cubic perovskite RbCaH3: theory against experiment

Lattice constant a
- expt.: 4.547 Å (cubic perovskite, 298 K, XRD)
- calculated, HSE06: 4.529 Å
- calculated, r²SCAN: 4.515 Å

Volume
- expt.: 18.80 Å³/atom (diffraction)
- calculated, PBEsol: 17.87 Å³/atom
- calculated, HSE03: 18.6 Å³/atom
- calculated, PET-OMat-S (machine-learned potential): 18.73 Å³/atom
- calculated, r2SCAN+rVV10: 18.12 Å³/atom
- calculated, LDA: 17.05 Å³/atom
- calculated, MS-PBEl: 19.6 Å³/atom
- calculated, SCAN: 18.41 Å³/atom
- calculated, vdW-DF: 19.3 Å³/atom
- calculated, PBEsol+D3(BJ): 17.1 Å³/atom
- calculated, r2SCAN-L: 18 Å³/atom
- calculated, r²SCAN: 18.41 Å³/atom
- calculated, PET-MAD-S 1.6 (machine-learned potential): 18.41 Å³/atom
- calculated, HSE06: 18.58 Å³/atom
- calculated, PBE: 18.72 Å³/atom